DFT results

## InZr2S3 (space group P-3m1, no. 164)
PET-OMAD-S (machine-learned potential) results
volume: 20.3 Å³ per atom

## GeBiSbTe4 (space group R3m), +2% biaxial strain in the (0001) plane, other dimensions held
MACE-MPA-0 (machine-learned potential) results
energy relative to the unstrained cell: 6.047 meV/atom
mean in-plane stress, positive in tension: 1.470 GPa

## B3N2P (space group P-6m2)
GFN1-xTB (tight binding) results
remark: doubtful: it relaxed to a cell whose proportions differ from the given one's by over 8%
lowest optical phonon at the zone centre (negative if imaginary): -626.7 cm⁻¹

## Ga2GeSiO7 (space group Cm, no. 8)
PBE results
shear modulus (Hill average): 48.17 GPa
Young's modulus (Hill average): 128.9 GPa

## ordered Ge0.25Si0.75 (space group P3m1, no. 156), ε_[0001] = +1.6%, uniaxial
PBE results
volume: 21.5 Å³ per atom

## zinc-blende GaAs (space group F-43m), +1.2% biaxial strain in the (110) plane
GFN1-xTB (tight binding) results
volume: 24.5 Å³ per atom
lab value: unstrained GaAs (F-43m): volume 22.59 Å³/atom (diffraction)

## KHgSb (space group P63mc)
r²SCAN results
energy of formation: -0.37 eV per atom

## HfSc4GeSi2O14 (space group Cm, no. 8), with the lattice vectors of In4HfGeSi2O14
rSCAN results
remark: doubtful
hole mass (harmonic mean over directions): 4.559 m_e